{"formula": "Ba2Mg4GaGe3", "sg": "P-4m2", "xc": "r2SCAN", "enthalpy of formation [eV per atom]": -0.49}
{"formula": "Ru4Rh5", "sg": "I4/mmm", "xc": "r2SCAN", "Re(ε) at 633 nm": -36, "imaginary part of the dielectric constant at a wavelength of 633 nm": 42}
{"formula": "BaGaO(BO3)", "sg": "Pccn", "xc": "r2SCAN", "electron DOS effective mass [m0]": 0.52, "effective conduction band density of states (300 K) [per cm³]": 9.4e+18, "energy separation between the two lowest conduction bands [eV]": 0.41, "hole mass [m0]": 10, "density of states effective mass of holes [m0]": 8.5, "effective DOS Nv (T = 300 K) [per cm³]": 6.2e+20}
{"formula": "Cr6MnFe", "sg": "P4/mmm", "xc": "r2SCAN", "average Bader volume of Cr [Å^3]": 12.5, "average Bader volume of Mn [Å^3]": 13.1, "average Bader volume of Fe [Å^3]": 14.1}
{"formula": "NbV2B4", "sg": "Immm", "xc": "r2SCAN", "volume-normalised absorption cross-section of a small spherical particle in water over 400–700 nm [μm²/μm³]": 14, "volume-normalised absorption cross-section of a small spherical particle in water over 700–1350 nm [μm²/μm³]": 5.0}
{"formula": "SrMn2O4", "sg": "Pbcm", "xc": "HSE06", "theoretical min. direct gap [eV]": 4.03}
{"formula": "Y3ScCu4", "sg": "P4/mmm", "xc": "r2SCAN", "volume-normalised absorption cross-section of a small spherical particle in water over 400–700 nm [μm²/μm³]": 29, "volume-normalised absorption cross-section of a small spherical particle in water over 700–1350 nm [μm²/μm³]": 6.7}
{"formula": "Y3Fe6Co2Ni", "sg": "R-3m", "xc": "r2SCAN", "Y 4d partial density of states at the Fermi level per eV per Y atom": 0.46, "Fe 3d partial density of states at the Fermi level per eV per Fe atom": 0.56, "Co 3d partial density of states at the Fermi level per eV per Co atom": 0.44, "Ni 3d partial density of states at the Fermi level per eV per Ni atom": 0.30}
{"formula": "LaPt3Ge", "sg": "I4mm", "xc": "r2SCAN", "mean atomic volume [Å^3/atom]": 19.2}
{"formula": "Tm3Mn3Ga2Si", "sg": "P-62m", "xc": "r2SCAN", "mean atomic volume [Å^3/atom]": 19.2, "lab value": "volume = 19.05 Å³/atom (diffraction)"}
{"formula": "CuCo5Te8", "sg": "F-43m", "xc": "r2SCAN", "enthalpy of formation [eV per atom]": -0.13}
{"formula": "SrAgBiTe3", "sg": "P21/m", "xc": "r2SCAN+rVV10", "average Bader volume of Ag [Å^3]": 21.4, "average Bader volume of Sr [Å^3]": 20.8, "average Bader volume of Bi [Å^3]": 25.6, "average Bader volume of Te [Å^3]": 42.1}
{"formula": "HfRhPdAu", "sg": "Pmmm", "xc": "r2SCAN", "elastic stiffness C44 [GPa]": 112, "elastic stiffness C55 [GPa]": 112, "elastic stiffness C66 [GPa]": 117}
{"formula": "SrCuZn2", "sg": "R3m", "xc": "r2SCAN", "luminous transmittance T_lum for a 10 nm thin film [%]": 48, "energy width ΔE of the hyperbolic window [eV]": 0.00, "average imaginary part of the interband relative permittivity (800–2500 nm)": 21}
{"formula": "Sc2MgHfP4", "sg": "P2/m", "xc": "r2SCAN", "Mg-site Vzz [×10²¹ V/m²]": 0.39, "electric field gradient asymmetry η at the magnesium nucleus": 0.10, "magnitude of CQ(Mg) [MHz]": 1.90, "maximum magnesium nuclear quadrupole resonance (NQR) frequency [MHz]": 0.568, "Hf-site Vzz [×10²¹ V/m²]": -4.80, "electric field gradient asymmetry η at the hafnium nucleus": 0.45}
{"formula": "Li2BaSb2", "sg": "I4/mmm", "xc": "r2SCAN+rVV10", "energy above the hull (EAH) [meV/atom]": 0.0, "cohesive energy of the solid [eV per atom]": 3.16, "theoretical density [g cm⁻³]": 4.89, "spin-orbit-corrected formation energy per atom [eV per atom]": -0.954}
{"formula": "MoRu2", "sg": "C2/m", "xc": "r2SCAN", "elastic stiffness C11 [GPa]": 523, "elastic stiffness C12 [GPa]": 187, "elastic stiffness C13 [GPa]": 203, "elastic stiffness C22 [GPa]": 525, "elastic stiffness C23 [GPa]": 204, "elastic stiffness C33 [GPa]": 519}
{"formula": "TiTaZn2", "sg": "P4mm", "xc": "r2SCAN", "magnetic moment at the Ti site [μ_B]": 0.63}
{"formula": "B20 cobalt monogermanide", "xc": "r2SCAN", "unscreened plasma frequency [eV]": 1.22, "rms band velocity at the Fermi level [×10⁵ m/s]": 1.68, "interconnect figure of merit ρλ [×10⁻¹⁶ Ω m²]": 57.5}
{"formula": "Rb2UO2S2", "sg": "C2/m", "xc": "r2SCAN+rVV10 shifted to the HSE06 gap", "long-wavelength refractive index": 2.05, "optical dielectric constant": 4.22, "refractive index n (λ = 589 nm)": 2.21, "Δn(λ → ∞)": 0.315, "optical birefringence at 589 nm": 0.522, "Abbe no.": 5.9}
{"formula": "ZrSnF6", "sg": "Fm-3m", "xc": "r2SCAN", "valence-band separation Ev1 − Ev2 [eV]": 2.90}
{"formula": "BaNi2As4", "sg": "I4/mmm", "xc": "r2SCAN", "occupation n_5p per Ba atom": 6.0, "occupied Ba 5p band center relative to the Fermi level [eV]": -14.02, "occupation n_3d per Ni atom": 8.9, "occupied Ni 3d band center relative to the Fermi level [eV]": -2.21, "occupation n_4s per As atom": 1.7, "occupied As 4s band center relative to the Fermi level [eV]": -11.62}
{"formula": "HfGe", "sg": "Cmcm", "xc": "r2SCAN", "elastic shear modulus [GPa]": 66.9, "elastic modulus (E) [GPa]": 172, "Poisson ratio": 0.29, "theoretical density [g cm⁻³]": 11.5, "bulk modulus (K) [GPa]": 136, "universal anisotropic index": 1.3}
{"formula": "LiCdTeI", "sg": "R3m", "xc": "r2SCAN+rVV10", "occupation n_5p per I atom": 5.7, "VBM-referenced center of mass of the occupied I 5p partial DOS [eV]": -2.57}